Formula & Space group & Case & experiment & Theory & Remark & Highest optical phonon frequency at Γ [cm⁻¹] \\
\hline
scrutinyite (lead dioxide) & - & +2% isotropic strain within the (100) plane & unstrained PbO2 (P42/mnm): highest zone-centre phonon = 653 cm⁻¹ (Raman) & PBEsol & without LO-TO splitting & 588 \\
zinc blende gallium arsenide & F-43m & -1.6% isotropic strain within the (001) plane & unstrained GaAs (F-43m): highest zone-centre phonon = 269 cm⁻¹ (far-infrared ellipsometry) & Tersoff (force field) & without LO-TO splitting & 361 \\
TiNi₂Au & Fm-3m & - & - & PBE & without LO-TO splitting & 218 \\
rock salt hafnium nitride & Fm-3m & P = 3 GPa & - & PBEsol & without LO-TO splitting & 514 \\
hexagonal sodium bismuthide & P6₃/mmc & - & - & PBEsol+D4 & without LO-TO splitting & 187 \\
In₂AlSb₂As & P3m1 & +2.4% biaxial (0001) strain at constant perpendicular cell length & - & PBEsol & without LO-TO splitting & 331 \\
ordered AlAs₀.₅Sb₀.₅ & R3m & - & - & MACE-MPA-0 (machine-learned potential) & without LO-TO splitting & 332 \\
rutile tin dioxide & P4₂/mnm & uniaxial [001] strain of +2% & unstrained SnO2 (rutile, P42/mnm): highest zone-centre phonon = 782 cm⁻¹ (single crystal, B2g) & PBEsol & without LO-TO splitting & 729 \\
gallium(II) sulfide (GaS) & - & free-standing 2D crystal, keeping the GaSe lattice & - & r2SCAN+D3(BJ) & without LO-TO splitting & 345 \\
potassium fluoride (KF) & Fm-3m & uniaxial [001] strain of +1% & unstrained KF (Fm-3m): highest zone-centre phonon = 185.8 cm⁻¹ & PBE+D3(BJ) & without LO-TO splitting & 186 \\
ScInO3 & R3c & - & - & PBE & without LO-TO splitting & 609 \\
TiTa & Cmmm & - & - & PBE & without LO-TO splitting & 172 \\